DFT results

## WCoBa2O6 [Fm-3m], double counting: following, kelvin: 600
PBEsol+DMFT at 600 K, paramagnetic results
calculated energy gap of the paramagnetic state from dynamical mean-field theory: 2.4 eV
largest dynamically screened local magnetic moment along a single axis in the paramagnetic phase (DMFT): 2.9 Bohr magnetons
largest DMFT instantaneous on-site magnetic moment (z component): 2.90 Bohr magnetons
experiment: WCoBa2O6 (Fm-3m): optical gap = 2.32 eV (powder, surface photovoltage at room temperature)

## Mn3Ba2As2O2 [I4/mmm], double counting: following, kelvin: 600
PBEsol+DMFT at 600 K, paramagnetic results
calculated energy gap of the paramagnetic state from dynamical mean-field theory: 1.1 eV
largest dynamically screened local magnetic moment along a single axis in the paramagnetic phase (DMFT): 4.8 Bohr magnetons
largest DMFT instantaneous on-site magnetic moment (z component): 4.80 Bohr magnetons